Simulation summary

VTiO4 (C2/c, No. 15) was studied in DFT (LDA), where its magnetic moment per atom equals 0.17 μB per atom.

FeVMnO4 (C2/c, No. 15) was studied in PBE+U, where its magnetic moment per atom equals 0.29 μB per atom.

Within PBEsol+U, TaAlMn2O6 (Fm-3m, No. 225) (remark: not the ground state) is found to have a magnetic moment per atom of 1.00 μB per atom.

Within RPBE, W5Co (Cmmm) (at 7.5 GPa) is found to have a magnetic moment per atom of 0.32 μB per atom.

PtCoBa3O6 (C2/c, No. 15) was studied in DFT (r2SCAN), where its magnetic moment per atom equals 0.27 μB per atom.

Within DFT (PBEsol), Ni2Pd3PtFe2 (Amm2, No. 38) (in the unit cell of Fe2CoPd3Ni2) is found to have a magnetic moment per atom of 1.11 μB per atom.

GaPr3C (Pm-3m, No. 221) was studied in PBE+U, where its magnetic moment per atom equals 1.27 μB per atom.

In experiments on SnMnNi2 (Fm-3m), the saturation moment per atom is 1.002 μB (low-temperature magnetization). Within DFT (LDA), L21 SnMnNi2 is found to have a magnetic moment per atom of 0.91 μB per atom.